compound & space group & case & measured & theory & remark & result \\
\hline
rhombohedral Bi & - & - & volume = 35.07 Å³/atom (78 K, diffraction) & r2SCAN & - & volume per atom 36.6 Å3/atom \\
SnSiC2 & P63mc, hexagonal & [1-100], [0001] shear strain component = +3% & - & PBEsol & - & hole effective mass (harmonic mean over directions) 0.481 mₑ; E_strain 3.334 meV atom⁻¹; τ 2.707 GPa \\
ZrSi4C5 & P3m1, trigonal & - & - & HSE06@PBE & - & calculated VBM–CBM gap 1.37 eV \\
Hf2TiMoSi4 & Pm, monoclinic & (001)-plane biaxial strain: +2% & - & SevenNet-l3i5 (machine-learned potential) & - & E_strain 7.811 meV atom⁻¹; mean in-plane stress σ∥ (positive = tensile) 3.885 GPa \\
Au2TiMoO6 & P4/mmm, tetragonal & - & - & r2SCAN & doubtful & DOS near EF (about ±0.2 eV) 0.203 states/eV per atom \\
RuNi2Si6 & P-3m1 & - & - & PET-OMat-S (machine-learned potential) & - & volume per atom 14.0 Å3/atom \\
h-ScN & P63/mmc, hexagonal & - & - & PBE & - & arithmetic mean of the Voigt and Reuss shear moduli 70.33 GPa; Young's modulus (Voigt–Reuss–Hill average) 184.2 GPa; isotropic Poisson ratio (VRH) 0.309; longitudinal wave speed cL in a polycrystal 8.387 km/s; speed of sound (shear waves, polycrystal) 4.405 km/s \\
Ti2NiAl5 & P2 & - & - & EAM (force field) & - & volume per atom 16.3 Å3/atom \\
Ge2Bi4Se3Te5 & R3m, rhombohedral & - & - & LDA & - & formation enthalpy -0.24 eV/atom \\
LaBiAl2O6 & I-42m & - & - & PBEsol & - & frequency of the lowest Γ-point optical mode (negative values denote imaginary frequencies) -122.8 cm-1 \\
InGaAlN3 & Cmc21, orthorhombic & (010)-plane biaxial strain: +0.5% & - & PBEsol & doubtful & hole effective mass (harmonic mean over directions) 0.505 mₑ \\
HfZrO4 & P21/m, monoclinic & - & - & CHGNet 0.3.0+D3(BJ) (machine-learned potential) & - & volume per atom 11.3 Å3/atom \\
LaSi2 & P6/mmm & - & - & PBE & - & volume per atom 21.7 Å3/atom \\
Nb2RuCo3 & P63/mmc & - & - & PET-OMat-S (machine-learned potential) & - & volume per atom 13.4 Å3/atom \\
Tl2Al2SSe3 & P3m1, trigonal & - & - & PBE+D3(BJ) & - & calculated Eg (direct) 0.667 eV \\
hcp Mg & - & - & - & PBE & - & c-axis resistivity scaling figure of merit (ρ0λ) 9.217 10⁻¹⁶ Ω m² \\